Calculated properties

Crystal & Symmetry & System & experiment & Functional & Remark & Calculated band gap E$_{g}$ [eV] \\
\hline
Mo$_{3}$Te$_{2}$SSe$_{3}$ & Cm & - & - & evGW0@r2SCAN & - & 1.2 \\
MgSnP$_{2}$O$_{8}$ & C2/m & -1.5% biaxial strain in the (100) plane & - & DD-RSH-CAM & - & 7.5 \\
K$_{2}$MgH$_{4}$ & I4/mmm & - & - & HSE & - & 4.5 \\
VAu$_{3}$ & I4/mmm & - & - & DFT-LDA & not the ground state & 0.0 \\
Mg$_{2}$Sc$_{2}$Cu$_{3}$Zn & P$\bar{4}$m2 & on the lattice of Mg2Sc2Au3Zn & - & HSE12s & - & 0.0 \\
Cd$_{5}$MgS$_{4}$Te$_{2}$ & Pmm2 & - & - & GGA-PBEsol & - & 0.7 \\
3R-NbS2 & R3m & +0.75% shear strain between [11-20] and [1-100] & unstrained NbS2 (P63/mmc): band gap 0 eV (a metal, no gap) & optB88-vdW & - & 0.0 \\
Cd$_{2}$Hg$_{3}$Zn$_{3}$Se$_{8}$ & P3m1 & - & - & HSE & - & 0.7 \\
TiAu$_{4}$ & I4/m & - & - & r2SCAN+rVV10 & - & 0.0 \\
Ba$_{2}$Au & Fm$\bar{3}$m & - & - & GGA-PBEsol & - & 0.0 \\
Ta$_{2}$Nb$_{2}$AsSb$_{3}$ & Pmm2 & - & - & HSEsol & - & 0.0 \\
Sn2ClF5 & I4mm & - & - & HSE & - & 4.1 \\
Zn$_{5}$CdSe$_{6}$ & P31m & - & Zn5CdSe6 (alloy, F-43m): band gap 2.43 eV (295 K, free-exciton photoluminescence) & HSE & - & 2.3 \\
Ba$_{2}$CuAgCd$_{2}$S$_{5}$ & Cm & +0.75% biaxial strain in the (001) plane & - & evGW0@PBEsol & - & 1.7 \\
GaAlN2 & R-3m & at 1.5 GPa & - & PBEsol+SOC & - & 2.4 \\
WO2Cl2 & Pmc21 & -2% biaxial strain in the (100) plane & unstrained WO2Cl2 (Cc): band gap 2.8 eV (UV-vis diffuse reflectance) & M08-SO & - & 5.5 \\
Cs$_{2}$PbBr$_{4}$ & C2/m & - & - & DD-RSH-CAM & - & 5.0 \\
hexagonal yttrium disilicide & - & +1.6% uniaxial strain along [0001], other dimensions held & unstrained YSi2 (phase not stated): band gap 0 eV (metallic, no gap) & MN12-SX & - & 0.0 \\
AlNb$_{2}$W$_{3}$ & P2/m & - & - & r²SCAN & - & 0.0 \\
Li$_{4}$CaSb$_{2}$ & R$\bar{3}$m & - & - & r²SCAN & - & 1.1 \\
Sr4HfPbO8 & P2/m & +4.5% shear strain between [001] and [010] & - & HISS+SOC & - & 4.3 \\
GaAl3N3P & Amm2 & at 15 GPa & - & BEEF-vdW & - & 0.0 \\
Ca3SeSiC2 & Cmmm & - & - & r²SCAN & - & 1.1 \\
Mg$_{2}$HfTiN$_{4}$ & P2/m & +1.5% uniaxial strain along [001] & - & HSE & - & 1.7 \\
CaIr2SiP & I4mm & - & - & HISS & - & 0.0 \\
zinc orthogermanate (Zn$_{2}$GeO$_{4}$) & I$\bar{4}$2m & on the lattice of Zn2SiO4 & unstrained Zn2GeO4 (R-3): band gap 4.68 eV & r2SCAN0 & - & 5.2 \\
ScAuAg & I4mm & +2% uniaxial strain along [110], other dimensions held & - & HSE12s & - & 0.0 \\
CdIn$_{2}$GeAs$_{4}$ & I$\bar{4}$2m & - & - & rev-vdW-DF2 & - & 0.0 \\
Ca$_{2}$LaFeO$_{6}$ & Fm$\bar{3}$m & - & - & evGW0@r2SCAN & not the ground state & 2.6 \\
CaAu$_{3}$Al$_{2}$ & P6/mmm & - & - & HSE & - & 0.0 \\
Nb$_{3}$AlC$_{2}$ & P6$_{3}$/mmc & - & - & TM & - & 0.0 \\
CaZnAl & F$\bar{4}$3m & - & - & HSE & - & 0.0 \\